Simulation summary

Q: What does r2SCAN+rVV10 give for TiSnF8 in C2?
A: The calculated least direct gap is 4.78 eV.

Task: estimate the r2SCAN+U result for BaFe3TiO7 in P312.
Answer: calculated least direct gap 1.17 eV

Q: What does r²SCAN give for CsKFe2S4 in P-1?
A: The calculated least direct gap is 1.52 eV.

Q: What does GGA-PBE give for Cr4SiS8 in F-43m?
A: The calculated least direct gap is 0.67 eV.

In experiments on Li2CdSiS4 (orthorhombic, Pmn21), the band gap is 3.76 eV and the density is 2.88 g/cm³ (X-ray density).
Task: estimate the HSEsol result for Li2CdSiS4 in I-42m.
Answer: calculated least direct gap 3.99 eV and density 2.93 g/cm³

Measurements on AgSbS2 (miargyrite, monoclinic, Cc) find a band gap of 1.72 eV (powder, diffuse reflectance spectroscopy).
Q: What does HSE give for AgSbS2 in C2?
A: The calculated least direct gap is 1.56 eV.

Q: What does HSE give for BaSrI4 in P2/m?
A: The calculated least direct gap is 4.43 eV.

Q: What does HSE give for potassium thiogallate (KGaS2) in I-42d?
A: The calculated least direct gap is 3.71 eV.

Task: estimate the HSE result for Lu2BeO4 in I4/mmm.
Answer: calculated least direct gap 4.90 eV and density 10.17 g/cm³

Q: What does r²SCAN give for Na2FeCuAs2 in P-4m2?
A: The calculated least direct gap is 0.38 eV.

Q: What does HSE give for K3Si2F11 in C2/m?
A: The calculated least direct gap is 10.01 eV.

Q: What does HSE give for K2TlBi in Fm-3m?
A: The calculated least direct gap is 0.89 eV.

Task: estimate the HSE result for K2AgAuCl6 in C2/m.
Answer: calculated least direct gap 1.10 eV

Q: What does HSE give for NiHfS2 in Pnma?
A: The calculated least direct gap is 0.71 eV and the calculated band gap with spin-orbit coupling is 0.67 eV.

Task: estimate the HSE result for cobalt(II) fluoride (CoF2) in Fm-3m.
Answer: calculated least direct gap 5.87 eV

Q: What does HSE give for KNaIn2Te4 in I-4?
A: The calculated least direct gap is 2.01 eV, the density is 4.13 g/cm³ and the energy above competing phases is 33 meV/atom.

Task: estimate the r2SCANh result for Ag3BS3 in R3.
Answer: calculated least direct gap 2.23 eV and density 5.13 g/cm³

Q: What does HSE give for ZrI2Cl in Pmmn?
A: The calculated least direct gap is 1.10 eV.

Task: estimate the r2SCAN+U result for nickel oxyhydroxide (NiO(OH)) in C2/c.
Answer: calculated least direct gap 1.08 eV

Task: estimate the r2SCAN+U result for RbFe3O6 in P63/m.
Answer: calculated least direct gap 1.27 eV

Task: estimate the HSE result for Cs4SnF6 in C2.
Answer: calculated least direct gap 5.31 eV

Q: What does r²SCAN give for Na2PdH4 in I4/mmm?
A: The calculated least direct gap is 2.64 eV.

Q: What does HSE give for Rb2Pb2Se3 in C2/c?
A: The calculated least direct gap is 2.00 eV.

Task: estimate the HSE result for NaCaBi in F-43m.
Answer: calculated least direct gap 1.64 eV and calculated band gap with spin-orbit coupling 1.16 eV